According to HSE06, the (100) surface of YSc2N3 (space group P21/m) (16.9 Å film) has a surface energy per unit area of 3.06 J/m^2.
At the r2SCAN+rVV10 level, YbMgSi (space group Pnma) shows an average DOS within approximately ±0.4 eV of the Fermi level of 4.778 states/eV per atom.
At the N12-SX level, the (100) face of Cs₂PbF₂Cl₂ (space group I4/mmm) (t_film = 12.2 Å) shows an ionization potential of 5.66 eV.
At the HSE06 level, a calcium-for-scandium substitution in CrB-type scandium monosilicide (1/14 substitution) shows a substitutional energy of 1.38 eV.
According to HSE06, the (100) surface of Pd4AgSn (space group C2/m) (16.8 Å film) has an E_vac − EF of 4.47 eV.
According to r2SCAN+D3(BJ), a bromine-for-sulfur substitution (site 1 of 2) in Cd₄S₃Se (space group P4̄m2) (1/12 substitution) has a theoretical largest Eg near the Fermi energy of 1.335 eV and a theoretical HOMO-LUMO energy gap ΔEHL of 0.000 eV.
At the optB88-vdW level, a palladium-for-magnesium substitution in magnesium germanium phosphide (space group I4̄2d) (1/8 substitution) (remark: doubtful: it includes the strain energy of another functional's geometry) shows a substitutional energy of 1.57 eV.
According to LDA, MgCd₃O₄ (space group Pmmm) (remark: doubtful: it includes the strain energy of another functional's geometry) has a formation energy of -1.63 eV atom⁻¹.
According to HSE06, the (101̄0) face of Mg₃Y₃Au₂Cu (space group P6̄2m) (t_film = 13.0 Å) (remark: doubtful: it includes the strain energy of another functional's geometry) has a surface energy per unit area of 1.28 J/m^2.
At the r²SCAN level, a phosphorus-for-arsenic substitution in Ba₂As (space group I4/mmm) (1/10 substitution) shows an average DOS within approximately ±0.4 eV of the Fermi level of 0.526 states/eV per atom.
At the r2SCAN+D3(BJ) level, a strontium-for-lanthanum substitution in Mg₂LaAg (space group F4̄3m) (1/8 substitution) shows a substitutional energy of 0.80 eV.
According to BLYP, the (010) face of TiWB₂ (space group Pmc2₁) (t_film = 4.5 Å) (remark: doubtful: it includes the strain energy of another functional's geometry) has a surface energy per unit area of 2.92 J/m^2.
At the HSEsol level, Y3TiO6 (space group R3) shows an average volume per atom of 13.0 Å³/atom.
At the PET-OMAD-S (machine-learned potential) level, a copper-for-gold substitution in PtAuGa₂ (space group P3̄m1) (1/9 substitution) shows a substitutional energy of 0.43 eV.
Measurements on Cd0.6Mg0.4Te (alloy, F-43m) find a band gap of 2.35 eV (film, 5 K). According to HSEsol, Mg₂Cd₃Te₅ (space group Cm) has a theoretical largest Eg near the Fermi energy of 2.021 eV and a theoretical HOMO-LUMO energy gap ΔEHL of 2.021 eV.
At the LDA level, Ba₂Mg₆Si₂Ge (space group Amm2) shows a theoretical band-gap energy of 0.00 eV.